formula & symmetry & case & theory & result & measured \\
\hline
SrAu$_2$SnSe$_4$ (strontium gold tin selenide) & I222 & - & revPBE0 & calculated band gap 2.38 eV & - \\
Cs3SO4Cl & P-43m & - & r2SCAN & E$_f$ -1.98 eV/atom & - \\
Ti3Pd5 & P4/mmm & -2.4% uniaxial strain along [100] & HSE06 & calculated band gap 0.00 eV & - \\
Ag$_2$Co$_2$TiSe$_6$ (silver cobalt titanium selenide) & P-31m & - & MACE-MPA-0 (machine-learned potential) & E$_f$ -0.37 eV/atom & - \\
Ca2AgAuAs2 & Pmma & - & r2SCAN & ρ 6.604 g/cm3; mean nearest-neighbour distance 2.780 Å & - \\
Ga$_2$Te$_5$ (gallium telluride) & I4/m & +3% axial strain along [100] at fixed cross-section & MS-PBEl & calculated band gap 1.16 eV & Ga2Te5 (I4/m): smallest direct gap = 1.36 eV (film, optical absorption corrected for scattering) \\
ordered In$_{0.5}$Ga$_{0.25}$Al$_{0.25}$Sb$_{0.5}$As$_{0.5}$ & Cm & +0.8% uniaxial strain parallel to [001] & r2SCAN & first-shell Al bond distance (max.) 2.754 Å; mean lateral strain ε$_{lat}$ -0.196 % & - \\
SiTe2 & Pa-3 & +0.8% uniaxial strain along [111] & r2SCAN & calculated band gap 0.00 eV & - \\